Simulation summary

compound  space group  case  theory  remark  result  observed
HfZr2Ni3Al3  Amm2  -  DFT-PBEsol  -  calculated E_gap 0.0 eV  -
Hf2NbZr3Zn6  No. 35  -  SevenNet-0 (machine-learned potential)  -  Voigt–Reuss–Hill shear modulus 12.61 GPa; modulus of elasticity (Hill average) 35.75 GPa; highest zone-center phonon frequency of the computed cell 177.3 cm⁻¹; enthalpy of mixing ΔH_mix from the P4mm end members HfZrZn2 and NbZrZn2 0.410 meV/atom; ν (Hill average) 0.417; longitudinal sound velocity vl (polycrystalline) 3.262 km/s  -
ordered MgSn0.5Ge0.5N2  No. 7  -  DFT-PBEsol  -  static k value 10  -
ordered Si0.5Ge0.5  No. 1  neutral Ge-on-Si antisite (Ge_Si) (site 1 of 5), supercell of 30 atoms, under germanium-rich conditions  DFT (r2SCAN)  -  formation energy E_f 0.0 eV  -
CsCl-type LaZn  No. 221  -  PET-MAD-S 1.6 (machine-learned potential)  -  average volume per atom 26 A^3/atom  volume 26.37 Å³/atom (diffraction)
ordered Mg0.75Zn0.25Te  No. 215  I-on-Te substitution (I_Te), 1/16 substitution  DFT-PBEsol  doubtful  substitution energy 0.8 eV  -
ScYO3  R3c  neutral Sc-on-Y antisite, 30-atom cell  HSEsol  -  calculated largest energy gap near the Fermi level 6.071 eV; calculated gap between the highest occupied and lowest unoccupied levels 6.071 eV  ScYO3 (amorphous): band gap 6.0 eV (film)
HfZrO4  I-4m2  (100) surface, 8.0 Å film  DFT-PBEsol  -  electron affinity χ 2.8 eV  -
RuNiSi4  No. 123  -  DFT-PBEsol  -  near-Fermi-level density of states (DOS, window half-width ≈ 0.2 eV) 0.356 states/eV per atom; Voigt–Reuss–Hill shear modulus 44.54 GPa; modulus of elasticity (Hill average) 122.9 GPa; stiffness matrix element C11 213.5 GPa; stiffness matrix element C12 132.6 GPa; stiffness matrix element C13 157.2 GPa  -
Hf2TiS6  C2/m  sheet, 1 layer  rev-vdW-DF2  -  energy of cleavage 0.3 J/m^2  -
Ti3AlO6  R3  -  RPBE  doubtful: it includes the strain energy of another functional's geometry  ΔHf -2.7 eV atom⁻¹  -
ordered Ge1.5Si1.5C  No. 156  Sn-on-Ge substitution (Sn_Ge) (next to 1 Ge and 3 Si), 1/12 substitution  PBE+D3  -  near-Fermi-level density of states (DOS, window half-width ≈ 0.4 eV) 0.157 states/eV per atom  -